DFT results

compound, symmetry, case, expt., theory, calculated minimum vertical band gap [eV]
Cd2HgZn3S6, P3m1, on the lattice of Mg2HgZn3S6, -, HSE06@PBE, 1.929
SnGeS2, "Pmn2_1, No. 31", -, -, HSE06@PBE, 1.679
Zn3SeTe2, "P3m1, No. 156", -, -, PBEsol+D3, 0.708
magnesium tin oxide MgSnO2, "P4mm, No. 99", -, -, HSE06@PBE, 2.784
HZO, "P-4m2, No. 115", +0.8% uniaxial strain parallel to [110], -, PBE, 4.283
lithium lanthanum bismuth sulfide Li2LaBiS4, "C2/m, No. 12", -, -, PBE0@PBE, 3.696
Sc2In2YAlN6, Cm, -, -, HSE06, 2.924
indium gallium oxide InGa3O6, "Cm, No. 8", "(010) in-plane biaxial strain of +1%, no out-of-plane cell relaxation", "In0.5Ga1.5O3 (alloy, monoclinic beta-Ga2O3 type (dominant), C2/m): band gap = 4.55 eV (film)", HSE06@PBE, 3.367